First-principles data

triclinic Ta2W2Se7Te [P1, no. 1], ε_[001] = +1.6%, uniaxial by r2SCAN+D3(BJ) -> length of lattice vector a 3.395 Å, lattice constant b 5.974 Å, unit cell dimension c 13.53 Å, crystal density 8.823 g/cm^3, average nearest-neighbour interatomic distance 2.572 Å, shortest Se–X distance (X in the first shell) 2.546 Å
In6P3As2Sb [P-4m2] by DFT-PBEsol -> lowest q = 0 optical phonon frequency ν_opt (minus sign if imaginary) 34.84 1/cm
monoclinic NbWTi2O8 [Cm, no. 8] by DFT-r2SCAN -> volume 11.8 Å³ per atom
monoclinic Sn2Ge5Si [Pm, no. 6] by SCAN -> calculated VBM–CBM gap 0.00 eV
B1 indium nitride, -2.25% biaxial strain parallel to (001), zero out-of-plane strain by GFN1-xTB (tight binding) (remark: without LO-TO splitting) -> highest phonon wavenumber at q = 0 (without LO–TO splitting) 298 1/cm [lab value: InN (F-43m): highest zone-centre phonon = 457 cm⁻¹ (film, Raman scattering)]
monoclinic CaHgZnO3 [Cm, no. 8], at 8 gigapascals by DFT-PBEsol -> crystal density 8.003 g/cm^3, average nearest-neighbour interatomic distance 2.096 Å, average distance from the Ca site to its 4 nearest neighbors 2.309 Å
PdFe [P-6m2] by DFT-PBEsol -> density of states within about 0.2 eV of the Fermi energy 0.900 states/eV per atom, ⟨v_F⟩ 3.530 10⁵ m/s, spin polarization near E_F -68.72 %, maximum site-projected spin moment 2.899 μ_B, intraband plasma frequency ω_p (isotropic average) 6.076 eV, intraband plasma energy for polarisation parallel to the basal plane 6.512 eV [lab value: PdFe (CuAu type, P4/mmm): ordered moment = 2.9 μB (for Fe, ordered state)]
monoclinic CsLiH2O2 [Pm, no. 6] by DFT-PBEsol -> calculated VBM–CBM gap 3.01 eV
monoclinic Mn3Ga [Pm, no. 6], +1.5% biaxial strain parallel to (001), zero out-of-plane strain by DFT-PBE -> total magnetic moment per atom 0.00 μB per atom [lab value: unstrained Mn3Ga (D0_22, I4/mmm): saturation moment per atom = 0.1 μB]
monoclinic Ta3Nb2Ru5 [P2/m, no. 10] by PET-OMat-S (machine-learned potential) -> lowest q = 0 optical phonon frequency ν_opt (minus sign if imaginary) -82.85 1/cm
4H-SnS2 [P63mc] by PBE+D3 -> incompressibility 36 GPa [lab value: SnS2 (berndtite, P-3m1): bulk modulus = 29 GPa (single crystal, linear P-V fit to 5 GPa, static compression)]
Ti3MoN2 [C2221] by DFT-PBE -> volume 12.5 Å³ per atom